DFT results

| compound | space group | case | measured | functional | remark | result |
|---|---|---|---|---|---|---|
| Mn3Si | Fm-3m | (110) surface, 7.9 Å film | - | r2SCAN | doubtful | net magnetization 1.70 μB per atom |
| Ag2F | P-3m1 | (11-20) surface, 5.8 Å film | - | LDA | - | nearest-neighbor distance averaged over all atoms 2.368 angstrom; film thickness (nucleus to nucleus) 4.335 angstrom; shortest interatomic contact 2.364 angstrom |
| Ge5SiN8 | I-4, no. 82 | neutral Ge-site vacancy (site 1 of 2), 28-atom cell, from the pure elements | - | TPSS | doubtful: it includes the strain energy of another functional's geometry | formation energy E_f 7.46 eV |
| Zn2PdAu (110) surface | Fm-3m, no. 225 | 8.8 Å film | - | PBE | - | specific surface energy 0.91 J m-2 |
| NaKTe (001) surface | Pnma, no. 62 | 13.9 Å film | - | r2SCAN | - | specific surface energy 0.32 J m-2 |
| beta-Si3N4 | - | - | Si3N4 (amorphous): band gap = 5.0 eV (stoichiometric) | HSE06@PBE | - | calculated VBM–CBM gap 5.79 eV |
| Al7BSb4As4 | Pm, no. 6 | - | - | r2SCAN | - | mean atomic volume 25.0 A^3/atom |
| wurtzite LiCl (10-10) surface | - | 6.8 Å film | - | HSE06 | - | electron affinity χ 1.47 eV |
| WNbTe4 | P-6m2, no. 187 | neutral Nb-site vacancy, 24-atom cell, from the pure elements | - | LDA | doubtful: it includes the strain energy of another functional's geometry | formation energy E_f 2.72 eV |
| WHfO4 | Cmmm, no. 65 | Sb dopant on a W site, under -1% of biaxial strain in the (001) plane ({001} on the underlying tetragonal axes), 25% Sb | - | r2SCAN+D3(BJ)-ATM | doubtful | electronic DOS in a window of about ±0.4 eV centered on the Fermi energy 0.397 states/eV per atom |
| AlSc2 | P63/mmc, no. 194 | - | a = 4.888, c = 6.166 Å (Ni2In type, powder, X-ray diffraction) | PBE | - | a-axis lattice constant 4.895 angstrom; lattice constant c 6.156 angstrom; calculated density 3.039 g/cm³; nearest-neighbor distance averaged over all atoms 2.910 angstrom; shortest interatomic contact 2.826 angstrom |
| D022 TaAl3 | I4/mmm | (100) surface, 9.7 Å film | TaAl3 (phase not stated): work function = 3 eV (1500 K, approximate) | PBEsol | - | electron work function 4.43 eV |
| GaS | R-3m, no. 166 | under +2.4% of biaxial strain in the (0001) plane | GaS (3-layer polytype, R-3m): band gap = 2.55 eV (film, room-temperature photoluminescence) | PBEsol+D3 | - | calculated widest DOS gap near the Fermi level E_F 0.781 eV; calculated energy gap between occupied and unoccupied states 0.781 eV |
| NbTiSi4 | P21/m, no. 11 | - | - | PW91 | - | electronic DOS in a window of about ±0.4 eV centered on the Fermi energy 0.400 states/eV per atom |
| ScMg3 | Pm-3m, no. 221 | - | - | PBEsol | - | electronic DOS in a window of about ±0.4 eV centered on the Fermi energy 0.871 states/eV per atom |
| P | - | substitutional Sn atom in a sheet, 1 in 32 | - | r2SCAN | - | calculated widest DOS gap near the Fermi level E_F 1.644 eV; calculated energy gap between occupied and unoccupied states 0.000 eV |